Compound & Space group & System & Theory & Remark & Result & measured \\
\hline
Ti2MoFe & P2/m & +2% uniaxial strain along [001] & DFT (PBE) & - & density of electronic states g(E) within roughly 0.2 eV on either side of the Fermi level 1.135 states/eV per atom; mean carrier speed at the Fermi energy 3.091 10⁵ m/s; spin polarisation in the vicinity of the Fermi level -1.57 %; largest atomic spin magnetic moment 1.085 μB; total energy per atom referenced to zero strain 2.212 meV per atom; uniaxial stress σ (positive in tension) 2.503 GPa & - \\
VSn₃S₈ & R3̄m & - & PET-OMat-S (machine-learned potential) & - & B0 37 GPa & - \\
ZnInGaTe4 & C2 & - & DFT (PBEsol) & doubtful: it relaxed to a cell whose proportions differ from the given one's by over 8%; without LO-TO splitting & highest-frequency Γ mode without LO–TO splitting 208 cm⁻¹ & - \\
RbCSeF₃ & P2₁/c & - & DFT (PBEsol) & doubtful & directionally averaged hole effective mass (harmonic mean) 4.760 m₀ & - \\
Sn₄S₅Se₃ & Cm & -1.6% uniaxial strain along [100] & MACE-MPA-0 (machine-learned potential) & - & volume 25.1 Å3/atom & - \\
pyrargyrite Ag₃SbS₃ & R3c & - & DFT (PBEsol) & - & unit-cell parameter a 10.64 Å; unit-cell parameter c 9.116 Å; ρ 6.040 g/cc; average nearest-neighbour interatomic distance 2.418 Å & a = 11.047, c = 8.719 Å, density 5.76 g/cm³ (trigonal) \\
Hf₂ZrNbO₈ & Pmm2 & +1.5% uniaxial strain along [100], other dimensions held & SevenNet-l3i5 (machine-learned potential) & - & total energy per atom referenced to zero strain 2.564 meV per atom; uniaxial stress σ (positive in tension) 4.755 GPa & - \\
trigonal Se & P3221 & - & WC & doubtful: it relaxed to a cell whose proportions differ from the given one's by over 8% & electron band mass 0.07 m₀ & - \\
Hf₃S₄Se₂ & - & free-standing 2D crystal, +0.75% biaxial strain in its plane & DFT (PBEsol) & - & directionally averaged hole effective mass (harmonic mean) 0.214 m₀ & - \\
CoFe & Cmmm & -2% biaxial strain in the (001) plane & EAM (force field) & - & volume 11.1 Å3/atom & unstrained CoFe (Pm-3m): volume 11.66 Å³/atom (diffraction) \\
InGa₃Al₂N₆ & P4̄m2 & +1.5% biaxial strain in the (001) plane & DFT (PBE) & - & volume 12.2 Å3/atom & - \\
Bi₂GaSbTe₆ & - & free-standing 2D crystal, on the lattice of Bi2InSbTe6 & HSE03 & - & electron affinity 4.42 eV & - \\
ZrO₂ & Pca2₁ & - & DFT (PBEsol) & - & volume 11.2 Å3/atom & volume 11.28 Å³/atom (diffraction) \\
RbPb2AsBr2 & P-6m2 & - & rev-vdW-DF2 & - & elastic tensor component C33 55.48 GPa; elastic tensor component C44 18.06 GPa; ν_VRH 0.305; longitudinal sound velocity vl (polycrystalline) 2.750 km/s; transverse sound velocity vt of the polycrystalline aggregate 1.456 km/s; elastic Debye temperature θD 148.6 K & - \\
BiFeO₃ & R3c & no spin & LDA+U & - & density of electronic states g(E) within roughly 0.2 eV on either side of the Fermi level 0.614 states/eV per atom & - \\
cubic perovskite CsPbCl₃ & - & - & r2SCAN meta-GGA & - & B0 25 GPa & bulk modulus 20.5 GPa (cubic perovskite, 323 K, adiabatic, from single-crystal constants, pulse ultrasonic elastic constants) \\
TiTaSi₂ & R3̄m & +1% biaxial strain in the (0001) plane & DFT (PBE) & - & calculated bandgap 0.00 eV & - \\
LiOH & P4/nmm & +2% biaxial strain in the (001) plane & PBE+D3(BJ) & without LO-TO splitting & highest-frequency Γ mode without LO–TO splitting 3773 cm⁻¹ & unstrained LiOH (P4/nmm): highest zone-centre phonon 3678 cm⁻¹ (powder, infrared absorption) \\
KAlMo2O8 & P-3m1 & at 3 GPa & PET-OMat-S (machine-learned potential) & - & volume 15.2 Å3/atom & - \\
MnAuSb & F4̄3m & - & r2SCAN meta-GGA & not the ground state; without LO-TO splitting & highest-frequency Γ mode without LO–TO splitting 141 cm⁻¹ & - \\
InAl₂As₂Sb & P3m1 & - & DFT (PBE) & - & calculated lowest direct bandgap 0.229 eV & - \\
LaGaBi₂O₆ & R3 & - & MACE-MPA-0+D3(BJ) (machine-learned potential) & without LO-TO splitting & highest-frequency Γ mode without LO–TO splitting 573 cm⁻¹ & - \\
K2Te & Fm-3m & - & DFT-LDA & doubtful & directionally averaged hole effective mass (harmonic mean) 6.334 m₀ & - \\
Zn2N & R-3m & - & optB88-vdW & - & volume 12.6 Å3/atom & - \\